Simulation summary

BaSrSnZrO6 (space group Pmmm); PBE; mean electron effective mass: 0.39 electron masses
SnGeSi10 (space group Cm), -2% biaxial strain in the (100) plane; PBE (remark: doubtful); mean electron effective mass: 0.29 electron masses
Sr3NAs (space group Pnma), on the lattice of Ca3NAs; PW91; mean electron effective mass: 0.41 electron masses
Li2TaNbO6 (space group R-3), at 6 GPa; PBE; mean electron effective mass: 0.64 electron masses
Sr2HfGeO6 (space group Fm-3m); PBE; mean electron effective mass: 0.37 electron masses
ScInGa2O6 (space group R3), -0.75% biaxial strain in the (0001) plane; r2SCAN; mean electron effective mass: 0.31 electron masses
rhombohedral LaAlO3 (space group R-3c), +2% biaxial strain in the (11-20) plane; LDA; mean electron effective mass: 0.56 electron masses
mullite-type Bi2Al4O9; PBEsol; mean electron effective mass: 0.56 electron masses
monoclinic HfO2 (space group P21/c), -0.5% biaxial strain in the (100) plane; PBEsol; mean electron effective mass: 1.32 electron masses
Sr2HfTiO6 (space group Amm2), -1.5% biaxial strain in the (001) plane; PBEsol (remark: doubtful); mean electron effective mass: 2.72 electron masses
YAl3N4 (space group C2/m); PBE; mean electron effective mass: 0.44 electron masses
LuGa3O6 (space group Cm); PBEsol; mean electron effective mass: 0.28 electron masses
AsTaF8 (space group Cmmm), at 0.5 GPa; optB88-vdW (remark: doubtful: the result may have an error that comes from the set-up or the analysis); mean electron effective mass: 2.86 electron masses
Pb2ZrTiO6 (space group Amm2); PBEsol (remark: doubtful); mean electron effective mass: 0.46 electron masses
Mg3ZnS3Se (space group Pmm2), -3% biaxial strain in the (001) plane; WC; mean electron effective mass: 0.21 electron masses
CaSSe4 (space group Pmn21); rev-vdW-DF2 (remark: doubtful); mean electron effective mass: 0.47 electron masses
antifluorite Li2Se; PBE+D4; mean electron effective mass: 0.37 electron masses
BaPbW2O8 (space group I-4); PBE; mean electron effective mass: 1.17 electron masses
KLi2CuO2 (space group I4mm); MS2; mean electron effective mass: 0.97 electron masses
Li2ZnSnS4 (space group Pmn21); PBE; mean electron effective mass: 0.29 electron masses
In5Cl9 (space group R-3c), -2.4% biaxial strain in the (0001) plane; LAK; mean electron effective mass: 0.70 electron masses
LaScO3 (space group P3m1); PBEsol; mean electron effective mass: 1.01 electron masses
In2SeS (space group P-6m2); PBE+D3(BJ); mean electron effective mass: 0.10 electron masses
CuSn2SbF8 (space group P4mm); LDA; mean electron effective mass: 2.01 electron masses
Bi2O2Se (space group I4/mmm); r²SCAN+D3(BJ); mean electron effective mass: 0.18 electron masses [experiment: electron mass 0.14 m_e (body-centred tetragonal, single crystal, in the basal plane, 10 K, ARPES)]
BaPbSn2O6 (space group P4/mmm); PBEsol; mean electron effective mass: 0.22 electron masses
Na2TaNbO6 (space group R3), -0.5% uniaxial strain along [0001]; PBEsol; mean electron effective mass: 0.68 electron masses
Y2ScInN4 (space group I-4m2); AM05; mean electron effective mass: 0.30 electron masses
GeHf5N8 (space group I-4), -1.5% biaxial strain in the (001) plane; PBE; mean electron effective mass: 0.66 electron masses
Ta3VO10 (space group Pm); PBEsol+U (remark: doubtful); mean electron effective mass: 1.27 electron masses
CsLuC2O6 (space group C2/c); PBE; mean electron effective mass: 1.01 electron masses
MgZnO2 (space group P3m1), +1.5% biaxial strain in the (0001) plane; LDA; mean electron effective mass: 0.26 electron masses